Computed values

rhombohedral Sb [R-3m] was studied in DFT-PBE, where its a-axis length equals 4.375 angstrom, its cell parameter along the c axis equals 11.57 angstrom, its ρ equals 6.329 g/cm³, its avg. NN distance rNN equals 2.951 angstrom and its average distance d_avg from Sb to the 3 nearest atoms equals 2.951 angstrom. Experimentally, it has a = 4.31, c = 11.25 Å (rhombohedral) and a density of 6.62 g/cm³ (as-cast).

Cl substituting for S (next to 3 W) in NbWS4 [P-6m2] (under +3% of biaxial strain in the (0001) plane, 6.25% Cl) was studied in PBE+D3(BJ), where its a-axis length equals 3.324 angstrom, its cell parameter along the c axis equals 11.81 angstrom, its mean distance between the dopant and its 3 nearest neighbours equals 2.512 angstrom and its relative change in volume per atom equals -0.974 %.

Within DFT-PBEsol, a substitutional aluminum impurity at the silicon site in CoNi3Si8 [Pm-3m] (12.5% Al doping) is found to have an a-axis length of 5.376 angstrom, a mean distance between the dopant and its 4 nearest neighbours of 2.371 angstrom and a relative change in volume per atom of 1.124 %.

Within DFT-PBE, thortveitite-type cadmium pyroarsenate [C2/m] is found to have an a-axis length of 7.114 angstrom, a b-axis length of 9.216 angstrom, a cell parameter along the c axis of 4.951 angstrom, a ρ of 5.095 g/cm³, an avg. NN distance rNN of 1.815 angstrom and a lattice parameter β (conventional cell) of 102.2 deg. As measured, it has a = 6.945, b = 9.037, c = 4.853 Å (X-ray diffraction, on the paper's own axes).

Within DFT-PBEsol, CoCu2 [Fm-3m] is found to have an a-axis length of 5.433 angstrom.

A substitutional cadmium impurity at the bismuth site in YBi2O4Cl [P4/mmm] (1 in every 8 substituted) was studied in DFT-PBE, where its a-axis length equals 3.904 angstrom, its cell parameter along the c axis equals 9.026 angstrom, its mean distance between the dopant and its 4 nearest neighbours equals 2.284 angstrom and its relative change in volume per atom equals -0.193 %.

Within DFT-PBEsol, BaLaAl2Si2 [P6/mmm] is found to have an a-axis length of 4.349 angstrom and a cell parameter along the c axis of 18.41 angstrom.

Al substituting for Ge in Ge2As2Te5 [P-3m1] (1 in 8) was studied in rev-vdW-DF2, where its a-axis length equals 4.141 angstrom, its mean distance between the dopant and its 6 nearest neighbours equals 2.888 angstrom and its relative change in volume per atom equals -0.673 %.

ScTaGa2Si2 [C2] was studied in DFT-PBE, where its a-axis length equals 5.073 angstrom, its b-axis length equals 8.677 angstrom, its cell parameter along the c axis equals 5.153 angstrom, its ρ equals 7.004 g/cm³, its avg. NN distance rNN equals 2.685 angstrom and its lattice parameter β (conventional cell) equals 118.2 deg.

Within DFT-PBEsol, ScAlCTe [R3m] is found to have an a-axis length of 3.799 angstrom, a cell parameter along the c axis of 20.52 angstrom, a ρ of 4.109 g/cm³, an avg. NN distance rNN of 2.167 angstrom and a shortest nearest-neighbor distance of 1.888 angstrom.

Within DFT-PBEsol, a substitutional sulfur impurity at the fluorine site in rutile magnesium fluoride [P42/mnm] (1 in every 16 substituted) is found to have an a-axis length of 4.761 angstrom, a cell parameter along the c axis of 3.106 angstrom, a mean distance between the dopant and its 3 nearest neighbours of 2.360 angstrom and a relative change in volume per atom of 6.730 %.

A substitutional scandium impurity at the yttrium site in AlB2-type yttrium diboride (1 in every 8 substituted) was studied in DFT-r2SCAN, where its a-axis length equals 3.281 angstrom, its cell parameter along the c axis equals 3.830 angstrom, its mean distance between the dopant and its 12 nearest neighbours equals 2.656 angstrom and its relative change in volume per atom equals -2.007 %.

A substitutional germanium impurity at the arsenic site (next to 2 Al and 2 Ga) in Ga2AlAs3 [Imm2] (1 in every 15 substituted) was studied in DFT-PBE, where its a-axis length equals 4.075 angstrom, its b-axis length equals 12.20 angstrom, its cell parameter along the c axis equals 5.776 angstrom, its mean distance between the dopant and its 4 nearest neighbours equals 2.469 angstrom and its relative change in volume per atom equals 0.300 %.

A substitutional fluorine impurity at the oxygen site (next to 3 Sn) in ordered Sn0.75Si0.25O2 [R-3] (1 in every 16 substituted) was studied in DFT-PBE, where its a-axis length equals 7.198 angstrom, its cell parameter along the c axis equals 8.949 angstrom, its mean distance between the dopant and its 3 nearest neighbours equals 2.233 angstrom and its relative change in volume per atom equals 7.052 %.

Within DFT-PBEsol, a substitutional nitrogen impurity at the oxygen site (next to 2 Nb) in K2SbNbO6 [Amm2] (16.7% N doping) is found to have an a-axis length of 7.977 angstrom, a b-axis length of 5.680 angstrom, a cell parameter along the c axis of 5.693 angstrom, a mean distance between the dopant and its 2 nearest neighbours of 2.022 angstrom and a relative change in volume per atom of 1.839 %.

orthorhombic lanthanum indate [Pnma] was studied in DFT-PBEsol, where its a-axis length equals 5.937 angstrom, its b-axis length equals 8.206 angstrom, its cell parameter along the c axis equals 5.696 angstrom, its ρ equals 7.221 g/cm³, its avg. NN distance rNN equals 2.201 angstrom and its shortest nearest-neighbor distance equals 2.156 angstrom. Experimentally, it has a = 5.932, b = 8.214, c = 5.718 Å (powder XRD, on the paper's own axes).